Mn<sub>3</sub>Pt intermetallic (space group P-4m2) / DFT (PBEsol) / atomic volume 12.6 Å³ per atom [measured: Mn3Pt (Pm-3m): volume 14.08 Å³/atom (diffraction)]